1. ErFeAu4 (Pmma): DFT (PBE) energy of formation -0.23 eV/atom
2. InS (I4/mcm): DFT (PBEsol) energy of formation -0.45 eV/atom; vs observed: InS (Pnnm): formation enthalpy -133.9 kJ/mol (298 K)
3. SrSnCO (P3m1): DFT-LDA (remark: doubtful: it includes the strain energy of another functional's geometry) energy of formation -0.86 eV/atom
4. Ag3Sb (silver antimonide) (Pmm2, #25): DFT (PBEsol) energy of formation 0.07 eV/atom; vs observed: formation enthalpy 0.841 kJ/mol (298.15 K, solid-state galvanic cell)
5. Mn-Zn compound MnZn (Pm-3m, #221): DFT (PBE) (remark: doubtful: it includes the strain energy of another functional's geometry) energy of formation 0.06 eV/atom
6. KAgPbN2 (P-4m2): DFT (PBE) energy of formation 0.86 eV/atom
7. SrCaAsI (Pmm2): PET-OMat-S (machine-learned potential) energy of formation -1.17 eV/atom
8. Ni-Pt compound NiPt (R-3m, #166): DFT (PBE) energy of formation 0.00 eV/atom; vs observed: NiPt (P4/mmm): formation enthalpy -19 kJ/mol (298 K, calorimetry)
9. HfTi2TaSi4 (hafnium titanium tantalum silicide) (Pmmm, #47): RPBE (remark: doubtful: it includes the strain energy of another functional's geometry) energy of formation -0.38 eV/atom
10. Au2NiF5 (Cmcm): PBE+U energy of formation -1.38 eV/atom
11. PbZnS2 (R3m): PET-MAD-S 1.6 (machine-learned potential) energy of formation -0.71 eV/atom
12. PbSnSe3 (R3m): rev-vdW-DF2 energy of formation -0.37 eV/atom